Computed values

Compound  Symmetry  System  experiment  Functional  Remark  Atomic volume [Å3/atom]
Li2HgSiSe3Te  P1  P1 order with 50% unlike pairs  -  MACE-MPA-0 (machine-learned potential)  -  26.6
cubic TiNi4Au  F-43m  at 5 gigapascals  -  EAM (force field)  -  12.6
RhPt3  Pm-3m  +1.2% biaxial strain in the (001) plane  -  vdW-DF-cx  -  14.9
Chevrel-phase Mo3S4  -  at 6 gigapascals  Mo3S4 (R-3) at ambient pressure: volume 18.99 Å³/atom (diffraction)  PET-MAD-S 1.6 (machine-learned potential)  -  17.8
tetragonal Mg4LaGe3  P4/mmm  -  -  DFT-PBEsol  -  21.7
tetragonal SrAgTeF  P4/nmm  -  -  SevenNet-l3i5 (machine-learned potential)  -  23.3
monoclinic ZrSn3Te8  Cm  -  -  r2SCAN+D3(BJ)  -  32.3
cubic Co7Sn  Fm-3m  -  -  LAK  doubtful  12.9
PdPtNi2Si4  P1  P1 order with 67% unlike pairs  -  DFT (r2SCAN)  -  13.5
monoclinic Ti2PtSe6  C2/m  at 3 gigapascals  -  vdW-DF-C09  -  20.6
2H-TaS2  P6_3/mmc  uniaxial [1-100] strain of +2.4%  unstrained TaS2 (P63/mmc): volume 19.18 Å³/atom (diffraction)  HSE06+D3(BJ)  -  18.2
monoclinic NaHSe  P2_1/m  -  -  DFT (r2SCAN)  -  19.3